* ordered In0.25Ga0.25Al0.5P in I-42m, neutral phosphorus-site vacancy (VP), 40-atom cell, from the pure elements: PET-OMat-S (machine-learned potential) ΔE_f 3.06 eV
* intermetallic Sc3Ir2NiSn3 in P31m: BEEF-vdW mean density of states in a window of roughly ±0.4 eV centred on E_F 0.374 states/eV per atom
* SnGe2Te3 in P3m1, isolated sheet, 1 layer: r2SCAN+rVV10 average distance from each atom to its closest neighbor 2.825 Å, thickness t measured between outermost atomic centres 9.482 Å, lattice parameter a 4.125 Å
* LiFeAl2O6 in C2/m, (010) surface, 8.4 Å film: DFT-PBEsol (remark: not the ground state) net magnetic moment μ 0.30 μB/atom
* CsPbCO3F in P-6m2, tin substituting for lead (SnPb), 1 in 6: AM05 (remark: doubtful: the cell's symmetry or starting geometry may have kept it from a lower structure) theoretical largest gap near E_F 3.068 eV, theoretical occupied-unoccupied gap 3.068 eV; vs lab value: undoped CsPbCO3F (P-6m2): band gap 4.1 eV (experimental value quoted from Tran et al. 2014)
* bixbyite La2O3, sodium substituting for lanthanum (NaLa) (site 1 of 2), 1 in 16: DFT-PBEsol lattice parameter a 11.27 Å, average distance from the impurity site to the 6 nearest atoms 2.585 Å, ΔV_atom/V_atom -0.194 %
* InGeTe2 in R-3m, (11-20) surface, 6.4 Å film: PET-OMat-S (machine-learned potential) γ_surf 0.34 J m-2
* TbNi2B2C in I4/mmm, (100) surface, 3.5 Å film: DFT-HSE06 work function 4.26 eV